compound & space group & functional & V/N [Å^3/atom] & expt. \\
\hline
In & P63/mmc & DFT-r2SCAN & 26 & In (I4/mmm): volume 25.49 Å³/atom (diffraction) \\
B1 PbTe & - & HSE06+D3 & 33 & volume 33.61 Å³/atom (298 K, diffraction) \\
OsCu5AgBe3 intermetallic & P4mm & DFT (LDA) & 11 & - \\
K2CoPt2S4 (potassium cobalt platinum sulfide) & C2/m & DFT-r2SCAN & 23 & - \\
WBaO3F2 & P21/c & DFT-r2SCAN & 16 & - \\
Sc3SnB & Pm-3m & DFT-PBEsol & 19 & volume 19.10 Å³/atom (diffraction) \\
Sm7Mo7O30 & R-3 & r²SCAN+U & 12 & - \\
GdFeCoNi3 intermetallic & Amm2 & DFT-r2SCAN & 14 & - \\
Ti2AlC (titanium aluminum carbide) & P63/mmc & DFT-r2SCAN & 14 & - \\
MgZnS2 & P-4m2 & DFT-HSE06 & 21 & - \\
TlCuZnI4 & I222 & DFT-r2SCAN & 37 & - \\
VRhGe & F-43m & r²SCAN+rVV10 & 16 & - \\